Task: estimate the HSE06 hybrid DFT result for CdZnAs4 (space group P21/c, no. 14).
Answer: formation enthalpy -0.19 eV/atom

Task: estimate the r2SCAN meta-GGA result for LuCuS2 (space group P63mc, no. 186).
Answer: magnetic moment per atom 0.00 μB per atom

Task: estimate the r2SCAN meta-GGA result for V2O5 (space group P4/n, no. 85).
Answer: V/N 12.6 A^3/atom
In experiments on V2O5 (Pmmn), the volume is 12.91 Å³/atom (diffraction).

Q: What does r2SCAN meta-GGA give for WTc2Si (space group P4/mmm, no. 123)?
A: The shear modulus is 109 GPa and the Young modulus is 291 GPa.

Task: estimate the r²SCAN+rVV10 result for CsAuGa2S4 (space group P2/m, no. 10).
Answer: shear modulus 7 GPa and Young modulus 18 GPa

Q: What does r2SCAN meta-GGA give for the (0001) surface plane of Th2Ni11Zn6 (space group R-3m, no. 166) (no spin)?
A: The surface formation energy is 1.73 J/m2.

Task: estimate the HSE06 hybrid DFT result for LaYI2Cl4 (space group C2, no. 5).
Answer: theoretical minimum direct band gap 4.84 eV, ρ_calc 3.01 g/cm3 and energy above the convex hull of competing phases 34 meV/atom

Q: What does HSE06 hybrid DFT give for LiGaTi2N4 (space group I-4, no. 82)?
A: The V/N is 11.7 A^3/atom.

Task: estimate the r2SCAN meta-GGA result for Tc3Pd4 (space group P63/m, no. 176).
Answer: ρ_calc 11.76 g/cm3, cohesive energy E_c 5.12 eV/atom and DOS at the Fermi level 0.55 per eV per atom

Task: estimate the HSE06 hybrid DFT result for SrSnSi5N8 (space group Pmn21, no. 31).
Answer: formation enthalpy -1.04 eV/atom

Task: estimate the HSE06+D3 result for UGeTe4 (space group Cmc21, no. 36).
Answer: maximum local magnetic moment 2.04 Bohr magnetons and magnetization 0.00 T

Task: estimate the r2SCAN meta-GGA result for Ta2MoSi (space group P42/n, no. 86).
Answer: B_0 217 GPa

Task: estimate the r2SCAN meta-GGA result for 2-MnP4.
Answer: ρ_calc 4.10 g/cm3, energy above the convex hull of competing phases -69 meV/atom and cohesive energy E_c 3.70 eV/atom
In experiments on MnP4 (P-1), the density is 4.065 g/cm³ (triclinic 2-layer (2L), 298 K, X-ray density).

Q: What does HSE06 hybrid DFT give for SrV3O9 (space group C2221, no. 20)?
A: The theoretical energy gap is 1.55 eV.

Q: What does r2SCAN meta-GGA give for CdIn4As4Te (space group I-4, no. 82)?
A: The optical dielectric constant calculated with r2SCAN is 12.30.

Task: estimate the r²SCAN+D4 result for LiGeSeS (space group P-1, no. 2).
Answer: ρ_calc 3.56 g/cm3 and energy above the convex hull of competing phases 22 meV/atom

Q: What does r2SCAN meta-GGA give for Cs2Br (space group P42/mnm)?
A: The maximum local magnetic moment is 0.03 Bohr magnetons, the magnetization is 0.04 T and the Fermi-level spin polarization magnitude is 35 %.

Task: estimate the r2SCAN meta-GGA result for the (211) surface plane of TmRu (space group Pm-3m, no. 221).
Answer: work function φ 3.50 eV

Q: What does r²SCAN+rVV10 give for the (112) surface plane of Cd2GeTe4 (space group P-42m, no. 111)?
A: The surface formation energy is 0.46 J/m2.

Task: estimate the HSE06 hybrid DFT result for AgZn2InS4 (space group Pmn21, no. 31).
Answer: theoretical minimum direct band gap 2.27 eV, theoretical band gap in the presence of spin-orbit coupling 2.27 eV, ρ_calc 4.50 g/cm3 and energy above the convex hull of competing phases 13 meV/atom
When Ag0.5In0.5ZnS2 (alloy) is measured, the optical gap is 1.95 eV (solid solution of ZnS and AgInS2).

Q: What does r²SCAN+rVV10 give for Tm7P3S6 (space group P-31m, no. 162) (remark: 4f moments left out)?
A: The magnetic moment per atom is 0.00 μB per atom.

Task: estimate the HSEsol result for Sr2Sb2O7 (space group Fd-3m, no. 227).
Answer: theoretical minimum direct band gap 0.28 eV, ρ_calc 6.12 g/cm3 and energy above the convex hull of competing phases 84 meV/atom

Task: estimate the r2SCAN meta-GGA result for HfW2O8 (space group P213, no. 198).
Answer: V/N 17.5 A^3/atom

Task: estimate the r2SCAN meta-GGA result for the (11-26) surface plane of Ta4PtZn2 (space group P6222, no. 180).
Answer: surface formation energy 2.54 J/m2